DFT results

[rVV10] tetragonal CdPbSe₂ [P4mm, #99]: cell volume per atom = 29 Å³ per atom
[DFT-PBEsol] rhombohedral HPTe₃ [R3̄, #148]: cell volume per atom = 22 Å³ per atom
[PET-MAD-S 1.6 (machine-learned potential)] rhombohedral BaHgO₂ [R3̄m, #166], +0.8% uniaxial deformation along [11̄00]: cell volume per atom = 24 Å³ per atom [measured: unstrained BaHgO2 (P6322): volume 20.59 Å³/atom (diffraction)]
[DFT-PBE] rhombohedral ordered Sn₀.₅Ge₀.₅ [R3̄m, #166]: cell volume per atom = 30 Å³ per atom
[DFT-PBEsol] monoclinic InGaSe₃ [C2/m, #12]: cell volume per atom = 27 Å³ per atom
[DFT-PBEsol] rhombohedral potassium metathioborate [R3m, #160]: cell volume per atom = 19 Å³ per atom [measured: KBS2 (R-3c): volume 24.41 Å³/atom (diffraction)]
[r²SCAN+D4] alpha-cristobalite silica [P4₁2₁2, #92]: cell volume per atom = 14 Å³ per atom [measured: volume 14.27 Å³/atom (296 K, diffraction)]
[rev-vdW-DF2] rhombohedral WMoS₃Se [R3m, #160], +3% equibiaxial strain in (0001): cell volume per atom = 19 Å³ per atom
[DFT-PBE] monoclinic Al₈C₃Si₃ [Cm, #8], +2% equibiaxial strain in (001): cell volume per atom = 16 Å³ per atom
[PET-MAD-S 1.6 (machine-learned potential)] trigonal ordered HgS₀.₂₅Se₀.₇₅ [P3m1, #156]: cell volume per atom = 29 Å³ per atom
[DFT-PBEsol] rhombohedral Sb [R-3m]: cell volume per atom = 30 Å³ per atom [measured: volume 29.99 Å³/atom (78 K, diffraction)]
[DFT-PBEsol] cubic CaCd₄La [F4̄3m, #216]: cell volume per atom = 25 Å³ per atom
[revPBE] cubic copper [Fm3̄m, #225]: cell volume per atom = 12 Å³ per atom [measured: volume 11.50 Å³/atom (diffraction)]
[PET-OMat-S+D3(BJ) (machine-learned potential)] trigonal tin dioxide [P3̄m1, #164]: cell volume per atom = 14 Å³ per atom [measured: SnO2 (P42/mnm): volume 11.91 Å³/atom (diffraction)]
[PET-OMat-S (machine-learned potential)] orthorhombic indium antimonide [Immm, #71]: cell volume per atom = 28 Å³ per atom [measured: InSb (F-43m): volume 33.85 Å³/atom (diffraction)]
[optB88-vdW] hexagonal LaIr₃Pb₂ [P6/mmm, #191]: cell volume per atom = 22 Å³ per atom